First-principles data

Task: estimate the DFT (r2SCAN) result for SnPbSi2Ge4 in Pm (remark: doubtful: it includes the strain energy of another functional's geometry).
Answer: energy of formation 0.13 eV/atom

Task: estimate the PET-MAD-S 1.6 (machine-learned potential) result for trigonal CGe7 in P3m1, No. 156.
Answer: energy of formation 0.34 eV/atom

Task: estimate the SevenNet-l3i5 (machine-learned potential) result for Tl3As5O9 in P31m.
Answer: energy of formation -1.11 eV/atom

Task: estimate the r²SCAN+rVV10 result for trigonal Al2C2Cr3W in P3m1, No. 156 (remark: doubtful: it includes the strain energy of another functional's geometry).
Answer: energy of formation -0.06 eV/atom

Task: estimate the revPBE result for a sheet of FeCoSeTe (remark: doubtful: it includes the strain energy of another functional's geometry).
Answer: energy of formation -0.16 eV/atom

Q: What does PBE+U give for triclinic CrKO8Si3 in P-1, No. 2?
A: The energy of formation is -2.94 eV/atom.

As measured, YOF (R-3m) has a formation enthalpy of -1235 kJ/mol (powder, 298 K, oxide melt drop solution calorimetry).
Q: What does DFT (r2SCAN) give for cubic yttrium oxide fluoride in F-43m, No. 216?
A: The energy of formation is -4.21 eV/atom.

Task: estimate the DFT (PBE) result for rhombohedral ordered MgSn0.5Ge0.5O3 in R3, No. 146.
Answer: energy of formation -2.07 eV/atom